## TaTiNb2Cu4 (P4mm), at 8 GPa
vdW-DF2 results
average volume per atom: 15 Å^3/atom

## InCuO (Cmme, #67)
revPBE results
remark: doubtful: it relaxed to a cell whose proportions differ from the given one's by over 8%
average volume per atom: 19 Å^3/atom

## La2Ni15In11 (Cm, #8)
DFT-PBE results
average volume per atom: 17 Å^3/atom

## NbCrZn4 (P63/mmc)
DFT-PBE results
average volume per atom: 15 Å^3/atom

## W3TiS7Se (P3m1, #156)
PBE+D3(BJ) results
average volume per atom: 18 Å^3/atom

## TaNbC (P3m1, #156), P3m1 ordering, 17% unlike pairs
DFT-PBEsol results
average volume per atom: 14 Å^3/atom

## HfTiV2O8 (Pm, #6), +0.8% isotropic strain within the (010) plane
PET-OMat-S (machine-learned potential) results
average volume per atom: 18 Å^3/atom

## Ca5Ga2As6 (Pbam, #55)
MACE-MPA-0 (machine-learned potential) results
average volume per atom: 24 Å^3/atom
observed: volume 23.90 Å³/atom (diffraction)

## Hg2Zn2SeTe3 (Pm, #6)
DFT-PBE results
average volume per atom: 31 Å^3/atom

## LaScO3 (lanthanum scandate) (P3m1, #156), at a pressure of 2 GPa
DFT-PBE results
average volume per atom: 14 Å^3/atom
observed: LaScO3 (Pnma) at ambient pressure: volume 13.31 Å³/atom (diffraction)

## Hf2ZrGeO8 (Pmm2, #25)
DFT-PBEsol results
average volume per atom: 11 Å^3/atom

## Tl2VO2F (C2/m, #12)
PBE+U results
average volume per atom: 16 Å^3/atom